Simulation summary

YNi4Cu in F-43m / revTPSS / calculated bandgap energy 0.0 eV
PdFeOTe in #129, at 3 GPa / HSE / calculated bandgap energy 0.0 eV
CdZn3S3Te in P3m1 / HSE / electron effective mass 0.17 m₀
BSe in P-3m1 / HSE06+D3 / average volume per atom 17 Å^3/atom
CsSrBiBr6 in P312, -0.8% biaxial strain in the (11-20) plane / GGA-PBEsol (remark: without LO-TO splitting) / top zone-centre optical mode 160 cm⁻¹
PtNiCuAl3 in P3m1, +2.4% uniaxial strain along [1-100] / r²SCAN / near-Fermi-level density of states (DOS, window half-width ≈ 0.2 eV) 0.242 states/eV per atom / intraband plasma frequency ωp (isotropic average) 6.177 eV / directionally averaged resistivity–mean free path product 11.86 10⁻¹⁶ Ω m² / uniaxial tensile stress (negative in compression) 3.166 GPa
FePtRhGe in #216 / r²SCAN / formation energy -0.2 eV atom⁻¹
CaZnIn in #139 / PET-OMat-S (machine-learned potential) (remark: without LO-TO splitting) / top zone-centre optical mode 163 cm⁻¹
La2InSi2 in #71 / PET-OMAD-S (machine-learned potential) / lowest zone-center optical phonon frequency (negative if imaginary) 72.74 cm⁻¹
L12 HfPt3 in #221 / r2SCAN+D3(BJ)-ATM+SOC / average volume per atom 16 Å^3/atom [expt.: HfPt3 (P63/mmc): volume 15.83 Å³/atom (diffraction)]
ZrMoSi2 in #11 / r2SCAN+SOC / near-Fermi-level density of states (DOS, window half-width ≈ 0.2 eV) 0.406 states/eV per atom
Li2HgSiSe4 in #82 / OFR2 / electron effective mass 0.28 m₀
Al2STe2 in #44 / HSE / polycrystalline shear wave velocity 2.094 km s⁻¹ / ΘD (elastic) 222.3 K
AgCuHgSnS4 in I-4, +1.5% biaxial strain in the (100) plane, other dimensions held / r2SCAN+D3(BJ) / strain energy per atom 4.265 meV per atom / ⟨σ∥⟩ (tension positive) 1.953 GPa
zinc-blende GaN in #216, +1.2% biaxial strain in the (110) plane / PBEsol+D3(BJ) / strain energy per atom 4.131 meV per atom / ⟨σ∥⟩ (tension positive) 4.870 GPa
chalcopyrite AgGaSe2 in I-42d / PBE0 / calculated bandgap energy 2.0 eV [expt.: band gap 1.83 eV (direct)]